When HgPdYGe2 (I-4m2) is calculated with DFT (r2SCAN), the volume is 19.7 Å³ per atom.
We ran mBEEF on Er2SbSe (R-3m) and found that its volume is 28.2 Å³ per atom.
When rutile-type zirconia (P = 8 GPa) is calculated with DFT (PBEsol), the volume is 12.3 Å³ per atom. In experiments on ZrO2 (P21/c) at ambient pressure, the volume is 11.70 Å³/atom (diffraction).
We ran rev-vdW-DF2 on SiP (silicon phosphide) (P-3m1) (under biaxial strain of -2% in the (0001) plane) and found that its volume is 20.1 Å³ per atom. In the lab, unstrained SiP (Cmc21) shows a volume of 20.64 Å³/atom (293 K, diffraction).